Computed values

r²SCAN run on Ge₃O₈Si in P3₂ finished: r2SCAN phonon thermal conductivity in the a direction at 300 K from Boltzmann transport theory = 3.37 W m⁻¹ K⁻¹, κ_lat,b (300 K, BTE, r2SCAN) = 3.37 W m⁻¹ K⁻¹, lattice thermal conductivity along [001] at 300 K obtained by solving the BTE with r2SCAN force constants = 7.67 W m⁻¹ K⁻¹, phonon MFP at 50% of cumulative κL at 300 K from the Boltzmann transport equation with r2SCAN = 65.3 nm, Tr(κL)/3 of the isotopically pure material at 300 K (BTE, r2SCAN functional) = 4.84 W m⁻¹ K⁻¹, four-phonon scattering fraction for heat-carrying modes at 300 K from the Boltzmann transport equation with r2SCAN = 22.8 %
r2SCAN+rVV10 run on AsSr in P6̄2m finished: r2SCAN phonon thermal conductivity in the a direction at 300 K from Boltzmann transport theory = 4.42 W m⁻¹ K⁻¹, κ_lat,b (300 K, BTE, r2SCAN) = 4.42 W m⁻¹ K⁻¹, lattice thermal conductivity along [001] at 300 K obtained by solving the BTE with r2SCAN force constants = 4.53 W m⁻¹ K⁻¹, phonon MFP at 50% of cumulative κL at 300 K from the Boltzmann transport equation with r2SCAN = 26.5 nm, Tr(κL)/3 of the isotopically pure material at 300 K (BTE, r2SCAN functional) = 4.47 W m⁻¹ K⁻¹, four-phonon scattering fraction for heat-carrying modes at 300 K from the Boltzmann transport equation with r2SCAN = 7.2 %
r2SCAN+rVV10 run on As₄HgMgSn₂ in I4̄ finished: r2SCAN phonon thermal conductivity in the a direction at 300 K from Boltzmann transport theory = 2.57 W m⁻¹ K⁻¹, κ_lat,b (300 K, BTE, r2SCAN) = 2.57 W m⁻¹ K⁻¹, lattice thermal conductivity along [001] at 300 K obtained by solving the BTE with r2SCAN force constants = 2.09 W m⁻¹ K⁻¹, phonon MFP at 50% of cumulative κL at 300 K from the Boltzmann transport equation with r2SCAN = 73.2 nm, Tr(κL)/3 of the isotopically pure material at 300 K (BTE, r2SCAN functional) = 2.43 W m⁻¹ K⁻¹, four-phonon scattering fraction for heat-carrying modes at 300 K from the Boltzmann transport equation with r2SCAN = 25.1 %
r²SCAN run on B2AsP in Pna21 finished: r2SCAN phonon thermal conductivity in the a direction at 300 K from Boltzmann transport theory = 215.26 W m⁻¹ K⁻¹, κ_lat,b (300 K, BTE, r2SCAN) = 223.84 W m⁻¹ K⁻¹, lattice thermal conductivity along [001] at 300 K obtained by solving the BTE with r2SCAN force constants = 202.94 W m⁻¹ K⁻¹, phonon MFP at 50% of cumulative κL at 300 K from the Boltzmann transport equation with r2SCAN = 694.8 nm, Tr(κL)/3 of the isotopically pure material at 300 K (BTE, r2SCAN functional) = 222.36 W m⁻¹ K⁻¹, four-phonon scattering fraction for heat-carrying modes at 300 K from the Boltzmann transport equation with r2SCAN = 3.0 %
r2SCAN+rVV10 run on IPbTe₄Tl₃Zr in P2₁/c finished: r2SCAN phonon thermal conductivity in the a direction at 300 K from Boltzmann transport theory = 0.50 W m⁻¹ K⁻¹, κ_lat,b (300 K, BTE, r2SCAN) = 0.48 W m⁻¹ K⁻¹, lattice thermal conductivity along [001] at 300 K obtained by solving the BTE with r2SCAN force constants = 0.55 W m⁻¹ K⁻¹, phonon MFP at 50% of cumulative κL at 300 K from the Boltzmann transport equation with r2SCAN = 19.1 nm, Tr(κL)/3 of the isotopically pure material at 300 K (BTE, r2SCAN functional) = 0.51 W m⁻¹ K⁻¹, four-phonon scattering fraction for heat-carrying modes at 300 K from the Boltzmann transport equation with r2SCAN = 11.7 %
r²SCAN run on lutetium oxyhydride in Pnma finished: r2SCAN phonon thermal conductivity in the a direction at 300 K from Boltzmann transport theory = 13.57 W m⁻¹ K⁻¹, κ_lat,b (300 K, BTE, r2SCAN) = 12.87 W m⁻¹ K⁻¹, lattice thermal conductivity along [001] at 300 K obtained by solving the BTE with r2SCAN force constants = 11.39 W m⁻¹ K⁻¹, phonon MFP at 50% of cumulative κL at 300 K from the Boltzmann transport equation with r2SCAN = 59.0 nm, Tr(κL)/3 of the isotopically pure material at 300 K (BTE, r2SCAN functional) = 12.62 W m⁻¹ K⁻¹, four-phonon scattering fraction for heat-carrying modes at 300 K from the Boltzmann transport equation with r2SCAN = 6.0 %
r²SCAN run on AgBa₄Ca₂Hf₈NdO₂₄ in Pm finished: r2SCAN phonon thermal conductivity in the a direction at 300 K from Boltzmann transport theory = 1.76 W m⁻¹ K⁻¹, κ_lat,b (300 K, BTE, r2SCAN) = 1.52 W m⁻¹ K⁻¹, lattice thermal conductivity along [001] at 300 K obtained by solving the BTE with r2SCAN force constants = 1.81 W m⁻¹ K⁻¹, phonon MFP at 50% of cumulative κL at 300 K from the Boltzmann transport equation with r2SCAN = 10.0 nm, Tr(κL)/3 of the isotopically pure material at 300 K (BTE, r2SCAN functional) = 1.70 W m⁻¹ K⁻¹, four-phonon scattering fraction for heat-carrying modes at 300 K from the Boltzmann transport equation with r2SCAN = 13.6 %
r²SCAN run on F₆PtZn in R3̄ finished: r2SCAN phonon thermal conductivity in the a direction at 300 K from Boltzmann transport theory = 5.99 W m⁻¹ K⁻¹, κ_lat,b (300 K, BTE, r2SCAN) = 5.99 W m⁻¹ K⁻¹, lattice thermal conductivity along [001] at 300 K obtained by solving the BTE with r2SCAN force constants = 8.59 W m⁻¹ K⁻¹, phonon MFP at 50% of cumulative κL at 300 K from the Boltzmann transport equation with r2SCAN = 23.0 nm, Tr(κL)/3 of the isotopically pure material at 300 K (BTE, r2SCAN functional) = 6.88 W m⁻¹ K⁻¹, four-phonon scattering fraction for heat-carrying modes at 300 K from the Boltzmann transport equation with r2SCAN = 9.3 %
r2SCAN+rVV10 run on As₅In₇S₃ in Cm finished: r2SCAN phonon thermal conductivity in the a direction at 300 K from Boltzmann transport theory = 7.24 W m⁻¹ K⁻¹, κ_lat,b (300 K, BTE, r2SCAN) = 6.97 W m⁻¹ K⁻¹, lattice thermal conductivity along [001] at 300 K obtained by solving the BTE with r2SCAN force constants = 4.84 W m⁻¹ K⁻¹, phonon MFP at 50% of cumulative κL at 300 K from the Boltzmann transport equation with r2SCAN = 152.9 nm, Tr(κL)/3 of the isotopically pure material at 300 K (BTE, r2SCAN functional) = 6.36 W m⁻¹ K⁻¹, four-phonon scattering fraction for heat-carrying modes at 300 K from the Boltzmann transport equation with r2SCAN = 13.6 %
r²SCAN run on Mg2GeSiN4 in Pmn21 finished: r2SCAN phonon thermal conductivity in the a direction at 300 K from Boltzmann transport theory = 74.98 W m⁻¹ K⁻¹, κ_lat,b (300 K, BTE, r2SCAN) = 44.98 W m⁻¹ K⁻¹, lattice thermal conductivity along [001] at 300 K obtained by solving the BTE with r2SCAN force constants = 70.50 W m⁻¹ K⁻¹, phonon MFP at 50% of cumulative κL at 300 K from the Boltzmann transport equation with r2SCAN = 250.5 nm, Tr(κL)/3 of the isotopically pure material at 300 K (BTE, r2SCAN functional) = 68.80 W m⁻¹ K⁻¹, four-phonon scattering fraction for heat-carrying modes at 300 K from the Boltzmann transport equation with r2SCAN = 1.7 %
r²SCAN run on BiErO₄ in P2/c finished: r2SCAN phonon thermal conductivity in the a direction at 300 K from Boltzmann transport theory = 3.31 W m⁻¹ K⁻¹, κ_lat,b (300 K, BTE, r2SCAN) = 2.41 W m⁻¹ K⁻¹, lattice thermal conductivity along [001] at 300 K obtained by solving the BTE with r2SCAN force constants = 2.95 W m⁻¹ K⁻¹, phonon MFP at 50% of cumulative κL at 300 K from the Boltzmann transport equation with r2SCAN = 7.5 nm, Tr(κL)/3 of the isotopically pure material at 300 K (BTE, r2SCAN functional) = 2.90 W m⁻¹ K⁻¹, four-phonon scattering fraction for heat-carrying modes at 300 K from the Boltzmann transport equation with r2SCAN = 10.3 %
r²SCAN run on Al₁₀O₁₉Si₂ in Pm finished: r2SCAN phonon thermal conductivity in the a direction at 300 K from Boltzmann transport theory = 8.08 W m⁻¹ K⁻¹, κ_lat,b (300 K, BTE, r2SCAN) = 35.48 W m⁻¹ K⁻¹, lattice thermal conductivity along [001] at 300 K obtained by solving the BTE with r2SCAN force constants = 7.06 W m⁻¹ K⁻¹, phonon MFP at 50% of cumulative κL at 300 K from the Boltzmann transport equation with r2SCAN = 29.4 nm, Tr(κL)/3 of the isotopically pure material at 300 K (BTE, r2SCAN functional) = 16.91 W m⁻¹ K⁻¹, four-phonon scattering fraction for heat-carrying modes at 300 K from the Boltzmann transport equation with r2SCAN = 7.4 %
r2SCAN+rVV10 run on CdCu₂Ga₂Hg₃Mg₂Te₁₀ in C2 finished: r2SCAN phonon thermal conductivity in the a direction at 300 K from Boltzmann transport theory = 1.23 W m⁻¹ K⁻¹, κ_lat,b (300 K, BTE, r2SCAN) = 0.64 W m⁻¹ K⁻¹, lattice thermal conductivity along [001] at 300 K obtained by solving the BTE with r2SCAN force constants = 1.23 W m⁻¹ K⁻¹, phonon MFP at 50% of cumulative κL at 300 K from the Boltzmann transport equation with r2SCAN = 24.0 nm, Tr(κL)/3 of the isotopically pure material at 300 K (BTE, r2SCAN functional) = 1.04 W m⁻¹ K⁻¹, four-phonon contribution to the total scattering rate of heat-carrying phonons at 300 K (dispersion-corrected r2SCAN) = 25 %
r²SCAN run on KLuMg₆S₈ in R3̄m finished: r2SCAN phonon thermal conductivity in the a direction at 300 K from Boltzmann transport theory = 13.15 W m⁻¹ K⁻¹, κ_lat,b (300 K, BTE, r2SCAN) = 13.15 W m⁻¹ K⁻¹, lattice thermal conductivity along [001] at 300 K obtained by solving the BTE with r2SCAN force constants = 2.47 W m⁻¹ K⁻¹, phonon MFP at 50% of cumulative κL at 300 K from the Boltzmann transport equation with r2SCAN = 30.0 nm, Tr(κL)/3 of the isotopically pure material at 300 K (BTE, r2SCAN functional) = 9.93 W m⁻¹ K⁻¹, four-phonon scattering fraction for heat-carrying modes at 300 K from the Boltzmann transport equation with r2SCAN = 11.0 %
r²SCAN run on Pt2TiO6 in Pnnm finished: r2SCAN phonon thermal conductivity in the a direction at 300 K from Boltzmann transport theory = 6.22 W m⁻¹ K⁻¹, κ_lat,b (300 K, BTE, r2SCAN) = 7.36 W m⁻¹ K⁻¹, lattice thermal conductivity along [001] at 300 K obtained by solving the BTE with r2SCAN force constants = 27.09 W m⁻¹ K⁻¹, phonon MFP at 50% of cumulative κL at 300 K from the Boltzmann transport equation with r2SCAN = 45.5 nm, Tr(κL)/3 of the isotopically pure material at 300 K (BTE, r2SCAN functional) = 13.63 W m⁻¹ K⁻¹, four-phonon scattering fraction for heat-carrying modes at 300 K from the Boltzmann transport equation with r2SCAN = 8.7 %
r2SCAN+rVV10 run on AsGa₄Sb₃ in I4̄2m finished: r2SCAN phonon thermal conductivity in the a direction at 300 K from Boltzmann transport theory = 22.94 W m⁻¹ K⁻¹, κ_lat,b (300 K, BTE, r2SCAN) = 22.94 W m⁻¹ K⁻¹, lattice thermal conductivity along [001] at 300 K obtained by solving the BTE with r2SCAN force constants = 19.94 W m⁻¹ K⁻¹, phonon MFP at 50% of cumulative κL at 300 K from the Boltzmann transport equation with r2SCAN = 255.9 nm, Tr(κL)/3 of the isotopically pure material at 300 K (BTE, r2SCAN functional) = 22.28 W m⁻¹ K⁻¹, four-phonon scattering fraction for heat-carrying modes at 300 K from the Boltzmann transport equation with r2SCAN = 12.0 %; vs measured: GaAs0.25Sb0.75 (alloy, F-43m): thermal conductivity = 0.058 W/(cm K), or 5.8 W/(m K) (ceramic, 300 K, total, hot pressed)
r²SCAN run on LaO₆SbSi in P6₃22 finished: r2SCAN phonon thermal conductivity in the a direction at 300 K from Boltzmann transport theory = 11.71 W m⁻¹ K⁻¹, κ_lat,b (300 K, BTE, r2SCAN) = 11.71 W m⁻¹ K⁻¹, lattice thermal conductivity along [001] at 300 K obtained by solving the BTE with r2SCAN force constants = 10.41 W m⁻¹ K⁻¹, phonon MFP at 50% of cumulative κL at 300 K from the Boltzmann transport equation with r2SCAN = 51.3 nm, Tr(κL)/3 of the isotopically pure material at 300 K (BTE, r2SCAN functional) = 11.31 W m⁻¹ K⁻¹, four-phonon scattering fraction for heat-carrying modes at 300 K from the Boltzmann transport equation with r2SCAN = 2.6 %
r²SCAN run on rhombohedral aluminum carbide finished: r2SCAN phonon thermal conductivity in the a direction at 300 K from Boltzmann transport theory = 28.55 W m⁻¹ K⁻¹, κ_lat,b (300 K, BTE, r2SCAN) = 28.55 W m⁻¹ K⁻¹, lattice thermal conductivity along [001] at 300 K obtained by solving the BTE with r2SCAN force constants = 28.27 W m⁻¹ K⁻¹, phonon MFP at 50% of cumulative κL at 300 K from the Boltzmann transport equation with r2SCAN = 53.7 nm, Tr(κL)/3 of the isotopically pure material at 300 K (BTE, r2SCAN functional) = 28.50 W m⁻¹ K⁻¹, four-phonon scattering fraction for heat-carrying modes at 300 K from the Boltzmann transport equation with r2SCAN = 4.0 %
r2SCAN+rVV10 run on Ag₂GeTe₄Zn in Pc finished: r2SCAN phonon thermal conductivity in the a direction at 300 K from Boltzmann transport theory = 1.05 W m⁻¹ K⁻¹, κ_lat,b (300 K, BTE, r2SCAN) = 0.85 W m⁻¹ K⁻¹, lattice thermal conductivity along [001] at 300 K obtained by solving the BTE with r2SCAN force constants = 0.80 W m⁻¹ K⁻¹, phonon MFP at 50% of cumulative κL at 300 K from the Boltzmann transport equation with r2SCAN = 52.0 nm, Tr(κL)/3 of the isotopically pure material at 300 K (BTE, r2SCAN functional) = 0.91 W m⁻¹ K⁻¹, four-phonon scattering fraction for heat-carrying modes at 300 K from the Boltzmann transport equation with r2SCAN = 18.7 %
r²SCAN run on BeTe in F-43m finished: r2SCAN phonon thermal conductivity in the a direction at 300 K from Boltzmann transport theory = 77.32 W m⁻¹ K⁻¹, κ_lat,b (300 K, BTE, r2SCAN) = 77.32 W m⁻¹ K⁻¹, lattice thermal conductivity along [001] at 300 K obtained by solving the BTE with r2SCAN force constants = 77.32 W m⁻¹ K⁻¹, phonon MFP at 50% of cumulative κL at 300 K from the Boltzmann transport equation with r2SCAN = 163.0 nm, Tr(κL)/3 of the isotopically pure material at 300 K (BTE, r2SCAN functional) = 152.65 W m⁻¹ K⁻¹, four-phonon scattering fraction for heat-carrying modes at 300 K from the Boltzmann transport equation with r2SCAN = 10.1 %
r²SCAN run on Co₃Ge₃RhSn₃Te₆ in R3̄ finished: r2SCAN phonon thermal conductivity in the a direction at 300 K from Boltzmann transport theory = 3.39 W m⁻¹ K⁻¹, κ_lat,b (300 K, BTE, r2SCAN) = 3.39 W m⁻¹ K⁻¹, lattice thermal conductivity along [001] at 300 K obtained by solving the BTE with r2SCAN force constants = 3.12 W m⁻¹ K⁻¹, phonon MFP at 50% of cumulative κL at 300 K from the Boltzmann transport equation with r2SCAN = 73.2 nm, Tr(κL)/3 of the isotopically pure material at 300 K (BTE, r2SCAN functional) = 3.37 W m⁻¹ K⁻¹, four-phonon scattering fraction for heat-carrying modes at 300 K from the Boltzmann transport equation with r2SCAN = 6.0 %
r²SCAN run on calcium zirconium borate in R3̄ finished: r2SCAN phonon thermal conductivity in the a direction at 300 K from Boltzmann transport theory = 7.92 W m⁻¹ K⁻¹, κ_lat,b (300 K, BTE, r2SCAN) = 7.92 W m⁻¹ K⁻¹, lattice thermal conductivity along [001] at 300 K obtained by solving the BTE with r2SCAN force constants = 5.09 W m⁻¹ K⁻¹, phonon MFP at 50% of cumulative κL at 300 K from the Boltzmann transport equation with r2SCAN = 23.4 nm, Tr(κL)/3 of the isotopically pure material at 300 K (BTE, r2SCAN functional) = 7.13 W m⁻¹ K⁻¹, four-phonon scattering fraction for heat-carrying modes at 300 K from the Boltzmann transport equation with r2SCAN = 5.5 %
r²SCAN run on N₆Re₂WZr in R3 (remark: without scattering by electrons; metallic, and in good metals electrons carry most of the heat; the lattice part leaves out scattering by electrons, so may be too high) finished: r2SCAN phonon thermal conductivity in the a direction at 300 K from Boltzmann transport theory = 2.19 W m⁻¹ K⁻¹, κ_lat,b (300 K, BTE, r2SCAN) = 2.19 W m⁻¹ K⁻¹, lattice thermal conductivity along [001] at 300 K obtained by solving the BTE with r2SCAN force constants = 2.73 W m⁻¹ K⁻¹, Tr(κL)/3 of the isotopically pure material at 300 K (BTE, r2SCAN functional) = 2.37 W m⁻¹ K⁻¹, largest eigenvalue of κ_lat (r2SCAN, phonon BTE, T = 300 K) = 2.73 W m⁻¹ K⁻¹
r2SCAN+rVV10 run on BeSb₂Si in I4̄2d finished: r2SCAN phonon thermal conductivity in the a direction at 300 K from Boltzmann transport theory = 82.12 W m⁻¹ K⁻¹, κ_lat,b (300 K, BTE, r2SCAN) = 82.12 W m⁻¹ K⁻¹, lattice thermal conductivity along [001] at 300 K obtained by solving the BTE with r2SCAN force constants = 76.96 W m⁻¹ K⁻¹, phonon MFP at 50% of cumulative κL at 300 K from the Boltzmann transport equation with r2SCAN = 310.9 nm, Tr(κL)/3 of the isotopically pure material at 300 K (BTE, r2SCAN functional) = 89.71 W m⁻¹ K⁻¹, four-phonon scattering fraction for heat-carrying modes at 300 K from the Boltzmann transport equation with r2SCAN = 18.4 %
r2SCAN+rVV10 run on manganese bismuth telluride in R3̄m (remark: without scattering by spins) finished: r2SCAN phonon thermal conductivity in the a direction at 300 K from Boltzmann transport theory = 1.75 W m⁻¹ K⁻¹, κ_lat,b (300 K, BTE, r2SCAN) = 1.75 W m⁻¹ K⁻¹, lattice thermal conductivity along [001] at 300 K obtained by solving the BTE with r2SCAN force constants = 0.66 W m⁻¹ K⁻¹, Tr(κL)/3 of the isotopically pure material at 300 K (BTE, r2SCAN functional) = 1.40 W m⁻¹ K⁻¹, largest eigenvalue of κ_lat (r2SCAN, phonon BTE, T = 300 K) = 1.75 W m⁻¹ K⁻¹
r²SCAN run on Al6WO12 in R-3 finished: r2SCAN phonon thermal conductivity in the a direction at 300 K from Boltzmann transport theory = 14.86 W m⁻¹ K⁻¹, κ_lat,b (300 K, BTE, r2SCAN) = 14.86 W m⁻¹ K⁻¹, lattice thermal conductivity along [001] at 300 K obtained by solving the BTE with r2SCAN force constants = 13.12 W m⁻¹ K⁻¹, phonon MFP at 50% of cumulative κL at 300 K from the Boltzmann transport equation with r2SCAN = 70.8 nm, Tr(κL)/3 of the isotopically pure material at 300 K (BTE, r2SCAN functional) = 14.36 W m⁻¹ K⁻¹, four-phonon scattering fraction for heat-carrying modes at 300 K from the Boltzmann transport equation with r2SCAN = 1.9 %
r²SCAN run on stannite copper zinc germanium sulfide finished: r2SCAN phonon thermal conductivity in the a direction at 300 K from Boltzmann transport theory = 9.61 W m⁻¹ K⁻¹, κ_lat,b (300 K, BTE, r2SCAN) = 9.61 W m⁻¹ K⁻¹, lattice thermal conductivity along [001] at 300 K obtained by solving the BTE with r2SCAN force constants = 8.39 W m⁻¹ K⁻¹, phonon MFP at 50% of cumulative κL at 300 K from the Boltzmann transport equation with r2SCAN = 168.4 nm, Tr(κL)/3 of the isotopically pure material at 300 K (BTE, r2SCAN functional) = 9.31 W m⁻¹ K⁻¹, four-phonon scattering fraction for heat-carrying modes at 300 K from the Boltzmann transport equation with r2SCAN = 15.0 %
r²SCAN run on BaGa₄O₇ in C2/c finished: r2SCAN phonon thermal conductivity in the a direction at 300 K from Boltzmann transport theory = 3.99 W m⁻¹ K⁻¹, κ_lat,b (300 K, BTE, r2SCAN) = 3.70 W m⁻¹ K⁻¹, lattice thermal conductivity along [001] at 300 K obtained by solving the BTE with r2SCAN force constants = 6.09 W m⁻¹ K⁻¹, phonon MFP at 50% of cumulative κL at 300 K from the Boltzmann transport equation with r2SCAN = 54.9 nm, Tr(κL)/3 of the isotopically pure material at 300 K (BTE, r2SCAN functional) = 4.64 W m⁻¹ K⁻¹, four-phonon scattering fraction for heat-carrying modes at 300 K from the Boltzmann transport equation with r2SCAN = 12.3 %
r2SCAN+rVV10 run on B3 magnesium selenide finished: r2SCAN phonon thermal conductivity in the a direction at 300 K from Boltzmann transport theory = 25.40 W m⁻¹ K⁻¹, κ_lat,b (300 K, BTE, r2SCAN) = 25.40 W m⁻¹ K⁻¹, lattice thermal conductivity along [001] at 300 K obtained by solving the BTE with r2SCAN force constants = 25.40 W m⁻¹ K⁻¹, phonon MFP at 50% of cumulative κL at 300 K from the Boltzmann transport equation with r2SCAN = 84.0 nm, Tr(κL)/3 of the isotopically pure material at 300 K (BTE, r2SCAN functional) = 27.94 W m⁻¹ K⁻¹, four-phonon contribution to the total scattering rate of heat-carrying phonons at 300 K (dispersion-corrected r2SCAN) = 16 %
r²SCAN run on y-yttrium disilicate finished: r2SCAN phonon thermal conductivity in the a direction at 300 K from Boltzmann transport theory = 7.11 W m⁻¹ K⁻¹, κ_lat,b (300 K, BTE, r2SCAN) = 8.05 W m⁻¹ K⁻¹, lattice thermal conductivity along [001] at 300 K obtained by solving the BTE with r2SCAN force constants = 7.22 W m⁻¹ K⁻¹, phonon MFP at 50% of cumulative κL at 300 K from the Boltzmann transport equation with r2SCAN = 53.9 nm, Tr(κL)/3 of the isotopically pure material at 300 K (BTE, r2SCAN functional) = 7.45 W m⁻¹ K⁻¹, four-phonon scattering fraction for heat-carrying modes at 300 K from the Boltzmann transport equation with r2SCAN = 3.5 %; vs measured: Y2Si2O7 (C2/m): thermal conductivity = 5.4 W/(m K) (295 K), thermal conductivity = 6.3 W/(m K) (polycrystal, 295 K, steady-state thermoreflectance)
r²SCAN run on tungsten dioxide in Pbcn (remark: without scattering by electrons) finished: r2SCAN phonon thermal conductivity in the a direction at 300 K from Boltzmann transport theory = 20.83 W m⁻¹ K⁻¹, κ_lat,b (300 K, BTE, r2SCAN) = 19.17 W m⁻¹ K⁻¹, lattice thermal conductivity along [001] at 300 K obtained by solving the BTE with r2SCAN force constants = 20.38 W m⁻¹ K⁻¹, Tr(κL)/3 of the isotopically pure material at 300 K (BTE, r2SCAN functional) = 20.28 W m⁻¹ K⁻¹, largest eigenvalue of κ_lat (r2SCAN, phonon BTE, T = 300 K) = 20.83 W m⁻¹ K⁻¹
r²SCAN run on delta-lanthanum metaborate finished: r2SCAN phonon thermal conductivity in the a direction at 300 K from Boltzmann transport theory = 5.90 W m⁻¹ K⁻¹, κ_lat,b (300 K, BTE, r2SCAN) = 5.99 W m⁻¹ K⁻¹, lattice thermal conductivity along [001] at 300 K obtained by solving the BTE with r2SCAN force constants = 5.79 W m⁻¹ K⁻¹, phonon MFP at 50% of cumulative κL at 300 K from the Boltzmann transport equation with r2SCAN = 19.6 nm, Tr(κL)/3 of the isotopically pure material at 300 K (BTE, r2SCAN functional) = 5.95 W m⁻¹ K⁻¹, four-phonon scattering fraction for heat-carrying modes at 300 K from the Boltzmann transport equation with r2SCAN = 4.7 %